First-principles data

Calculations on zinc-blende AlP (F-43m) with PET-MAD-S 1.6 (machine-learned potential) yield a mean atomic volume of 20.5 Å^3/atom.
Calculations on rock-salt scandium monosulfide (Fm-3m) (under 2 GPa) with MACE-MPA-0 (machine-learned potential) yield a mean atomic volume of 17.3 Å^3/atom. When ScS (Fm-3m) at ambient pressure is measured, the volume is 17.23 Å³/atom (diffraction).
Calculations on In2AlAs3 (I-4m2) with PBEsol yield a mean atomic volume of 26.3 Å^3/atom.
Calculations on BaMg2Sb2 (C2/m) with PBE yield a mean atomic volume of 33.6 Å^3/atom. Measurements on BaMg2Sb2 (P-3m1) find a volume of 31.92 Å³/atom (diffraction).
Calculations on the Os-Al compound Os2Al3 (I4/mmm) with PET-MAD-S 1.6 (machine-learned potential) yield a mean atomic volume of 13.7 Å^3/atom.
Calculations on hexagonal molybdenum phosphide with LDA yield a mean atomic volume of 14.0 Å^3/atom. When it is measured, the volume is 14.35 Å³/atom (diffraction).
Calculations on ZnCd3Se4 (zinc cadmium selenide) (P-43m) with PBE yield a mean atomic volume of 28.0 Å^3/atom.
Calculations on 2H-silicon carbide (P63mc) (-1.2% [0001] uniaxial strain) with PBEsol yield a mean atomic volume of 10.3 Å^3/atom. In the lab, unstrained SiC (P63mc) shows a volume of 10.34 Å³/atom (diffraction).
With r2SCAN, we obtain for the Ir-Rh-Pt compound IrRhPt2 (P3m1) a mean atomic volume of 14.7 Å^3/atom.
Calculations on NaCl-type strontium telluride with LDA yield a mean atomic volume of 34.7 Å^3/atom.
Calculations on MgSb2 (magnesium antimonide) (I4/mcm) with r2SCAN yield a mean atomic volume of 25.5 Å^3/atom.
Calculations on the In-Au-Pd-Sn compound InAuPdSn (P3m1) with r2SCAN yield a mean atomic volume of 21.2 Å^3/atom.
Calculations on infinite-layer CuCaO2 (+2% biaxial strain parallel to (100)) with PBEsol yield a mean atomic volume of 11.8 Å^3/atom.
Calculations on AlTiC2 (aluminum titanium carbide) (R-3m) with PW91 yield a mean atomic volume of 10.1 Å^3/atom.
With PBEsol, we obtain for the Ca-Ag compound CaAg3 (Pm-3m) a mean atomic volume of 19.7 Å^3/atom.
Calculations on the Na-Al-Ga compound NaAlGa (P4/nmm) with PBEsol yield a mean atomic volume of 21.3 Å^3/atom.